DFT results

Crystal	Space group	Method	Volume [Å³/atom]	observed
ZrTiNb₂N₄	P3m1	r2SCAN+D3(BJ)-ATM	11	-
TiSnPtSe₆	P312	r2SCAN+rVV10	24	-
La₆ZnBi₂	P6̄2m	PBEsol	31	-
BaSr5S2Te2Se2	Pm	SevenNet-0 (machine-learned potential)	33	-
Cr2Ti4TaNbN8	C2/m	SevenNet-0 (machine-learned potential)	10	-
CaAg₄Zn₂	I4/mmm	r²SCAN	18	-
HfTi₂Fe₃Ir₂RhGa₃	Cm	HSE06	14	-
Ga₂Te₅	I4/m	HSE06	32	-
Zn₈Se₄TeS₃	R3m	HSE06	23	-
Ca4ZnAl	P4/mmm	MACE-MPA-0 (machine-learned potential)	31	-
InCuHfSe3	P21/m	PET-OMat-S (machine-learned potential)	25	-
Ti₂CdAu	P2₁/m	r²SCAN	18	-
Ga2Se2Te	I41md	WC	28	volume 28.26 Å³/atom (diffraction)
WCoNi	C2	SevenNet-l3i5 (machine-learned potential)	12	-
Nb4WSi3	I4/mcm	r²SCAN	16	-
YCuO3	Pbcm	PBEsol	12	-